Computed values

At the DFT-HSE06 level, K3GaO3 in P63/m shows a formation energy from the elements of -1.51 eV per atom.
According to DFT-r2SCAN, Ca3Al2Sb4(100) surface in Pnnm, no. 58 (remark: may be polar) has an E_surf of 0.61 J/m².
At the DFT-r2SCAN level, CaDy2Ta2WN6(001) surface in Cmcm, no. 63 (remark: may be polar) shows an E_surf of 3.94 J/m².
At the DFT-r2SCAN level, the (013) surface of GdYH2O2 in Pmc21 shows an E_surf of 0.92 J/m².
According to DFT-HSE06, Sc3In3Te4I4 in R3m, no. 160 has a calculated E_g^dir of 1.18 eV.
At the r2SCAN+rVV10 level, HgCdAsBr in Pmma, no. 51 shows a ρ of 6.38 g/cm^3, a formation energy ΔE_cp relative to the most competing phases of 27 meV atom⁻¹ and an E_coh per atom of 2.07 eV per atom.
At the r2SCAN+U level, Cu2CoO2(BO3) in P2_1/c, no. 14 shows a maximum atomic magnetic moment μ_max of 0.66 μB, a J_s of 0.00 T and an energetic preference for ferromagnetism over the lowest-lying alternative ordering of -29 meV per magnetic atom.
At the DFT-r2SCAN level, Pd5GaAs(001) surface in P4/mmm, no. 123 shows an E_surf of 1.53 J/m².
At the DFT-r2SCAN level, AlRhO3 in R3c, no. 161 shows a high-frequency dielectric constant ε_∞ (r2SCAN) of 6.96.
According to DFT-r2SCAN, ordered Cd0.5Zn0.5S2(010) surface in P2_1/c, no. 14 has an ionisation energy of 5.37 eV.
According to DFT-r2SCAN, LiCu2Ge in Fm-3m, no. 225 has a transport spin polarization (negative if minority spins dominate) of 0.00 %, a minimum plasma energy ħω_p over all directions of 7.78 eV, a largest plasma energy ħω_p along any direction of 7.78 eV, a ρλ product of 9.3 10⁻¹⁶ Ω m², a ρ_0λ along the optimal transport axis of 9.3 10⁻¹⁶ Ω m² and a ρλ along the worst axis of 9.3 10⁻¹⁶ Ω m².
At the r2SCAN with independent particles and HSE06's gap, where absorption reaches 1 per μm level, TiO2 (titania) in Pbcn, no. 60 (gap: HSE06, wavelength: 589, thickness: 500) shows an absorption onset (α = 1 μm⁻¹) of 4.08 eV.
At the r2SCAN+rVV10 level, Ba3La2Te10(110) surface in I4/mmm, no. 139 shows a work function Φ of 4.34 eV.
According to a learned potential, harmonic, on a structure that the potential relaxed and DFT didn't, Ti3ZnN in Pm-3m, no. 221 has a lowest Γ-point optical phonon frequency from a machine-learned potential (negative if imaginary) of 174 cm-1, a ML-potential frequency of the top Gamma-point phonon excluding the LO shift of 687 cm-1, a lowest phonon frequency at cell-doubling wavevectors from a machine-learning potential (negative if imaginary) of -28 cm-1, a wavenumber of the largest imaginary mode from a machine-learned force field (written as negative, 0 if absent) of -28 cm-1 and an upper limit of the phonon spectrum predicted by an ML potential of 687 cm-1.
According to DFT-PBEsol, Sc2NbMo2C4H(10-17) surface in R3m, no. 160 has an E_surf of 1.82 J/m².
According to DFT-r2SCAN, Cs2Hg2CdTe3S in C2/m, no. 12 has a net magnetization of 0.00 μB/atom.
According to DFT-HSE06, BiCuTe2 in P3m1, no. 156 has an atomic volume of 29.7 A^3/atom.
According to AMSET without the carriers' screening of phonons (r2SCAN's bands fitted to HSE06's, with spin-orbit coupling), Cu2MoO4 in P2/c, no. 13 (temperature: 900, bands: hse06, carriers: holes, doping: 19) has a p-type Seebeck coefficient S (10¹⁹ cm⁻³, 900 K, AMSET) of 639 μV K⁻¹, an AMSET power factor S²σ at optimal hole doping at 900 K of 9.2 μW/(cm K²), an AMSET best-axis power factor S²σ at optimal hole doping at 900 K of 16.9 μW/(cm K²), an AMSET p-type PF_best/PF_worst at 900 K and the optimal doping for the best axis of 6.7 and a maximum p-type thermoelectric figure of merit at 900 K (assumed κ_L) of 0.68.
According to r2SCAN+rVV10, from the optical spectrum, Ta2N3 in P-4m2, no. 115 has a conduction-electron plasma energy of 4.05 eV.
At the Boltzmann equation in r2SCAN level, BeSiO3 in Ibam, no. 72 (temperature: 300) shows a κ_l,avg (300 K, phonon BTE, r2SCAN) of 31.41 W/(m·K), a minimum over directions of the r2SCAN lattice thermal conductivity (LTC) at room temperature of 25.9 W/(m·K), a lattice thermal conductivity anisotropy ratio κ_max/κ_min at room temperature (BTE, r2SCAN) of 1.48, an average phonon broadening relative to mode frequency at room temperature from the BTE with the r2SCAN functional of 0.81 % and a Wigner coherence term as a fraction of the total lattice thermal conductivity at room temperature (r2SCAN, Boltzmann transport) of 1.56 %.
According to DFT-r2SCAN, TlNbO2F2 in Pc, no. 7 has a ρ of 6.48 g/cm^3, a formation energy ΔE_cp relative to the most competing phases of -1 meV atom⁻¹ and an E_coh per atom of 5.38 eV per atom.
At the DFT-r2SCAN level, Ir3Sn2Sb in P-62m, no. 189 shows a net magnetization of 0.00 μB/atom.
At the r2SCAN+U+rVV10 level, BeMoOF4 in P4/n, no. 85 shows a B_0 of 64 GPa.
According to DFT-r2SCAN, BaFeO3 in I4/mmm has a maximum atomic magnetic moment μ_max of 3.15 μB, a J_s of 0.75 T, an unsigned degree of spin polarisation at E_F of 90 % and an energetic preference for ferromagnetism over the lowest-lying alternative ordering of 11 meV per magnetic atom. Measurements on BaFeO3 (cubic perovskite, Pm-3m) find a saturation moment per atom of 0.7 μB (powder, in a saturating field, magnetisation).